rhombohedral MgGeN2 (No. 160) by AM05 -> ΔEf -0.46 eV per atom
ZrTaCl6 (Fm-3m) by PBEsol -> ΔEf -1.32 eV per atom
SrSc2Si2 (P4mm) by WC (remark: doubtful: it includes the strain energy of another functional's geometry) -> ΔEf -0.31 eV per atom
orthorhombic OsSnO (No. 31) by PBEsol -> ΔEf -0.15 eV per atom
monoclinic Ga2PAs (No. 8) by PBE -> ΔEf -0.38 eV per atom
rhombohedral Si2C3 (No. 160) by rev-vdW-DF2 -> ΔEf 0.41 eV per atom
orthorhombic TaVN2 (No. 44) by r2SCAN (remark: doubtful: it includes the strain energy of another functional's geometry) -> ΔEf -1.34 eV per atom
cubic PbTiO3 by r2SCAN+rVV10 -> ΔEf -2.59 eV per atom; vs observed: PbTiO3 (P4mm): formation enthalpy -1194 kJ/mol (298 K, Kubaschewski's thermochemical tables)